First-principles data

We ran r²SCAN on CsCl-type TlTm and found that its mean atomic volume is 25.9 Å³/atom. Experimentally, it has a volume of 25.55 Å³/atom (diffraction).
We ran r²SCAN on Mg3Si2As4 (C2/c) and found that its mean atomic volume is 20.5 Å³/atom.
We ran r²SCAN on Ca3FP2 (No. 15) and found that its mean atomic volume is 22.3 Å³/atom.
When CsNdS4 (No. 125) is calculated with r2SCAN+rVV10, the mean atomic volume is 26.6 Å³/atom.
When Al3C3Cr2Nb4 (No. 15) is calculated with r²SCAN, the mean atomic volume is 13.6 Å³/atom.
We ran r2SCAN+U on LaMn2O7Sr2 (No. 107) and found that its mean atomic volume is 12.5 Å³/atom.
When Mg8In2Ga (Immm) is calculated with r²SCAN, the mean atomic volume is 22.1 Å³/atom.
We ran r²SCAN on CaNpP2 (No. 166) and found that its mean atomic volume is 24.0 Å³/atom.
We ran r²SCAN on Ge2PtSr2 (No. 12) and found that its mean atomic volume is 25.1 Å³/atom.
When Ba2CuO6Te (No. 139) is calculated with r²SCAN, the mean atomic volume is 13.6 Å³/atom. Experimentally, Ba2CuO6Te (I4/m) has a volume of 13.50 Å³/atom (diffraction).
When Ni5PtTi6 (No. 2) is calculated with r²SCAN, the mean atomic volume is 13.8 Å³/atom.
When PdSO4 (palladium sulfate) (No. 9) is calculated with r2SCAN+rVV10, the mean atomic volume is 13.5 Å³/atom.
When In2ScY (No. 65) is calculated with r²SCAN, the mean atomic volume is 24.4 Å³/atom.
We ran r²SCAN on BMg2Ni6 (No. 225) and found that its mean atomic volume is 11.2 Å³/atom.
We ran r²SCAN on Ag4AuGa3Sr2 (No. 115) and found that its mean atomic volume is 22.2 Å³/atom.
When AgO8Se2Y (No. 148) is calculated with r²SCAN, the mean atomic volume is 14.0 Å³/atom.